Simulation summary

* Mo2PbSrO8 in I-4, uniaxial ε_[001] = +1.6%, ε⊥ = 0: RS-DDH theoretical Eg 5.10 eV
* Y3Ru4Sb in R-3m: DFT (PBEsol) theoretical Eg 0.00 eV
* Sb2S7 in P-1, ε_biax = -1% in the (001) plane: PBE0 theoretical Eg 2.67 eV
* ordered Ba0.25Sr0.75O2 in Pmm2: DD-r2SCANH theoretical Eg 6.04 eV
* α-nitrogen (N), under uniaxial strain of -1.2% in the [110] direction: TASK theoretical Eg 8.53 eV [experiment: N2 (Pa-3): optical gap 8.5 eV (film, 6 K, VUV absorption)]
* ZrCaSO6 in P312: hybrid DFT (HSE06) theoretical Eg 4.13 eV
* CrSi2-type Al2W, under 6 GPa: WC theoretical Eg 0.00 eV
* alpha-Sr2VO4 in I4/mmm, +0.75% biaxial strain in the (001) plane: hybrid DFT (HSE06) theoretical Eg 0.00 eV [experiment: Sr2VO4 (I4/mmm): band gap 0.2 eV (film, optical conductivity)]